Crystal  Symmetry  System  Theory  Remark  Result  expt.
BaVP₂O₈  C2/c, No. 15  -  PBE+U  -  maximum local spin moment 1.030 Bohr magnetons  -
SnGeRhVTe₆  -  two-dimensional structure, isotropic in-plane strain of +2.4%  HSE06  -  maximum local spin moment 2.019 Bohr magnetons  -
CdMnS₂  C2/m, No. 12  -  PBEsol  -  maximum local spin moment 4.113 Bohr magnetons  -
AgInMn₂O₆  C2/c, No. 15  -  PBE+U  -  maximum local spin moment 3.810 Bohr magnetons  -
Sr2VAlO5  Ima2  -  PBE+U  -  maximum local spin moment 1.850 Bohr magnetons  -
Cr3AsO7  R3m  -  r2SCAN  -  maximum local spin moment 2.940 Bohr magnetons  -
zinc manganese oxide  I4₁/a, No. 88  -  PBEsol  not the ground state  maximum local spin moment 3.614 Bohr magnetons  -
LiLa₂RuO₆  P2₁/c, No. 14  +0.75% uniaxial strain parallel to [010]  PBE  not the ground state  maximum local spin moment 1.475 Bohr magnetons; strain energy per atom 0.164 meV/atom; applied uniaxial stress (σ > 0 for tension) 0.541 GPa  unstrained LiLa2RuO6 (P21/c): ordered moment 2.2 μB (for Ru, give or take 0.2, by neutron diffraction)